DFT results

Q: What does rigid-ion Morse (force field) give for BaZnGe2O6 in No. 148 (constrained to the SrZnGe2O6 lattice)?
A: The bulk modulus B is 123 GPa.

Task: estimate the SevenNet-l3i5 (machine-learned potential) result for YTaO4 in Cmc21.
Answer: bulk modulus B 105 GPa

Task: estimate the PET-MAD-S 1.6 (machine-learned potential) result for V2Pt3 in Immm.
Answer: bulk modulus B 232 GPa

Q: What does PET-MAD-S 1.6 (machine-learned potential) give for ordered In0.625Ga0.375P0.5As0.5 in No. 160?
A: The bulk modulus B is 63 GPa.

Q: What does DFT (PBEsol) give for ordered Pb2SnS1.5Se1.5 in No. 8?
A: The bulk modulus B is 50 GPa.

Task: estimate the DFT (PBEsol) result for K2CdSnBr6 in No. 146.
Answer: bulk modulus B 24 GPa

Task: estimate the PET-OMat-S (machine-learned potential) result for Pd2Sn in No. 194.
Answer: bulk modulus B 135 GPa

Task: estimate the MACE-MPA-0 (machine-learned potential) result for PdPtFeTe6 in No. 149.
Answer: bulk modulus B 43 GPa

Q: What does PET-OMAD-S (machine-learned potential) give for Ta3GaC2 in No. 194?
A: The bulk modulus B is 213 GPa.

Q: What does DFT (PBEsol) give for CuIn2BiSe2 in I-4m2?
A: The bulk modulus B is 50 GPa.

Q: What does DFT (r2SCAN) give for HfNi4Zn2Ge in P4/mmm?
A: The bulk modulus B is 169 GPa.

Q: What does PET-OMat-S (machine-learned potential) give for AuCu2Ag in No. 123?
A: The bulk modulus B is 124 GPa.

Q: What does PET-OMAD-S (machine-learned potential) give for ordered Al0.5In0.5Se in No. 160?
A: The bulk modulus B is 49 GPa.

Q: What does PET-OMAD-S (machine-learned potential) give for Na2BeGeSb2 in No. 156?
A: The bulk modulus B is 32 GPa.

Q: What does PET-OMAD-S (machine-learned potential) give for Sr2MgSe3 in P-3m1 (on the lattice of Sr2MgS3)?
A: The bulk modulus B is 83 GPa.

Q: What does SevenNet-0 (machine-learned potential) give for Sc2ZrNiCu2Ga3 in No. 46?
A: The bulk modulus B is 106 GPa.

Q: What does MACE-MPA-0 (machine-learned potential) give for MgScAu4Zn2 in No. 166 (ordered, space group R-3m, 50% unlike pairs)?
A: The bulk modulus B is 93 GPa.

Q: What does EAM (force field) give for PtCu6 in No. 148 (constrained to the NiCu6 lattice)?
A: The bulk modulus B is 141 GPa.

Task: estimate the SevenNet-0 (machine-learned potential) result for CaTl2Se2O8 in No. 166 (remark: doubtful: the cell is unstable against strain in DFT).
Answer: bulk modulus B 14 GPa

Q: What does optPBE-vdW give for VAu in P4/mmm (remark: not the ground state; doubtful)?
A: The bulk modulus B is 171 GPa.

Task: estimate the MEAM (force field) result for CoNi7 in No. 225.
Answer: bulk modulus B 195 GPa

Task: estimate the DFT (r2SCAN) result for WRu2Zn in No. 225.
Answer: bulk modulus B 281 GPa

Task: estimate the MEAM (force field) result for Cr5Mn in No. 65.
Answer: bulk modulus B 184 GPa

Task: estimate the DFT (r2SCAN) result for B1 InN (constrained to the HfN lattice) (remark: doubtful: two programs disagree under PBEsol).
Answer: bulk modulus B 287 GPa
When unstrained InN (Fm-3m) is measured, the bulk modulus is 170 GPa.